WPt$_{2}$Ni, (100) film, thickness ≈ 10 Å, indexed as {110} in the underlying tetragonal cell, Mn substituted for the outermost Ni by PBEsol → vacuum work function 5.11 eV
HfPt2Au (P4/mmm), (110) surface, 7.3 Å film by HSE06 → calculated band gap E$_{g}$ 0.00 eV
SrAg$_{2}$Zn$_{2}$ (100) surface (P4/nmm, tetragonal), film thickness 8.9 Å by PBEsol (remark: doubtful) → N(E) within ~0.2 eV of E$_{F}$ 0.465 states/eV per atom
Mo4W5Ir3Pt3Al9 (P1) by r²SCAN+SOC (remark: doubtful: it includes the strain energy of another functional's geometry) → ΔE$_{f}$ -0.20 eV atom⁻¹
Ti2ZnN (P63/mmc), B substituting for N, 1 in 8 by r2SCAN → substitution energy 3.22 eV
MgTi$_{3}$Co$_{4}$ (R-3m, rhombohedral), neutral missing titanium atom (8-fold site), 32 atoms per supercell by PBEsol+DMFT → highest long-lived on-site d-electron moment in the paramagnetic (PM) phase 0.315 μB, max. instantaneous d moment 1.627 μB
Sn$_{2}$OF$_{2}$ (C2/m, monoclinic) by rVV10 → calculated largest E$_{g}$ near the Fermi energy 2.340 eV, calculated gap between the highest occupied and lowest unoccupied levels 2.340 eV
rock-salt GaTe (Fm-3m), N substituting for Te, 1 in 16 by PBEsol → substitution energy 1.73 eV
Ti$_{5}$WRu$_{6}$ (Immm, orthorhombic) by PET-OMat-S (machine-learned potential) → Debye temperature from elastic wave velocities 433.8 K
Mg$_{2}$Au$_{3}$Bi (110) surface (P4/mmm, tetragonal), film thickness 7.1 Å by HSE12s → calculated band gap E$_{g}$ 0.00 eV
Zr$_{5}$RuSb$_{3}$ (P6$_{3}$/mcm, hexagonal), neutral missing antimony atom, 36 atoms per supercell by r2SCAN → N(E) within ~0.4 eV of E$_{F}$ 0.728 states/eV per atom
ordered ZnGeTe$_{0.5}$Se$_{0.5}$ (Pm, monoclinic) by PBEsol → mean atomic volume 20.6 Å3/atom
SrMg2Sn2 (P4/nmm), (100) surface, 7.1 Å film by MS-PBEl (remark: doubtful: it includes the strain energy of another functional's geometry) → E$_{surf}$ 0.60 J/m^2
Pt$_{2}$CuZn (P4/mmm, tetragonal), palladium substituting for copper, substitution level 1/8 by HSE06 → N(E) within ~0.4 eV of E$_{F}$ 0.341 states/eV per atom
TiTaWMo (F-43m, cubic), rhenium substituting for molybdenum, substitution level 1/8 by PBEsol → substitution energy -0.65 eV
ordered ScCu$_{2}$Al$_{0.5}$Ga$_{2.5}$ (Cmmm, orthorhombic) by mBEEF → N(E) within ~0.4 eV of E$_{F}$ 0.289 states/eV per atom
Ni$_{8}$Cu (I4/mmm, tetragonal) by MEAM (force field) → incompressibility 183 GPa
MgCd$_{3}$Zn$_{2}$Te$_{3}$Se$_{3}$ (Cm, monoclinic) by mBJ → calculated band gap E$_{g}$ 1.95 eV
SnGe$_{2}$Se$_{2}$Te (110) surface (Cmc2$_{1}$, orthorhombic), film thickness 5.7 Å by HSE06 → calculated smallest direct gap 1.750 eV
Ru$_{4}$FeIr$_{4}$ (100) surface (I4/mmm, tetragonal), film thickness 8.0 Å by r2SCAN → nearest-neighbor distance averaged over all atoms 2.561 Å, z$_{max}$ − z$_{min}$ of the slab's atomic positions 6.484 Å, shortest interatomic distance 2.502 Å
AgCuCdGeSe$_{4}$ (I-4, tetragonal), nickel substituting for silver, substitution level 1/4 by PBEsol → substitution energy 0.37 eV
Ta$_{2}$SnO$_{6}$ (C2/m, monoclinic) by HSE06 → ΔE$_{f}$ -2.50 eV atom⁻¹
Hf$_{3}$Rh$_{2}$CuGaAl$_{2}$ (Cm, monoclinic), tin substituting for aluminum, substitution level 1/6 by PBEsol → substitution energy 0.37 eV
BaCu$_{2}$HfSe$_{4}$ (001) surface (I222, orthorhombic), film thickness 12.7 Å by r2SCAN → valence band maximum below the vacuum level 5.27 eV
Mg$_{6}$Pt$_{5}$Au (P2/m, monoclinic), neutral gold antisite on the magnesium site (next to 2 Au, 4 Mg and 6 Pt), relative to the pure elements, supercell of 24 atoms by r2SCAN → energy of formation 1.29 eV
ordered MnAs$_{0.5}$Sb$_{0.5}$ (11-20) surface (P-6m2, hexagonal), film thickness 3.7 Å by r2SCAN → N(E) within ~0.2 eV of E$_{F}$ 0.544 states/eV per atom, maximum atom-resolved spin moment 4.054 μB
ordered PbSe$_{0.5}$Te$_{0.5}$ (110) surface (P2/m, monoclinic), film thickness 7.7 Å by HSE06 → calculated smallest direct gap 1.427 eV; vs experimental value: bulk PbSe0.5Te0.5 (alloy, Fm-3m): band gap 0.3 eV (300 K, optical gap)
AgNCO (R-3) by GW (G0W0@r²SCAN) → calculated largest E$_{g}$ near the Fermi energy 4.908 eV, calculated gap between the highest occupied and lowest unoccupied levels 4.908 eV
CaYO$_{4}$ (Cm, monoclinic) by MACE-MPA-0 (machine-learned potential) → lowest ω$_{opt}$(Γ) (< 0 if imaginary) 128.8 cm^-1
TaVSi (100) surface (P4/nmm, tetragonal), film thickness 5.3 Å by r2SCAN → E$_{surf}$ 2.94 J/m^2
Y$_{6}$BiSe$_{5}$ (C2/m, monoclinic) by r2SCAN → shortest interatomic distance 2.817 Å
mitrofanovite Pt$_{3}$Te$_{4}$, boron substituting for tellurium (site 2 of 2), substitution level 1/16 by LDA → N(E) within ~0.4 eV of E$_{F}$ 0.371 states/eV per atom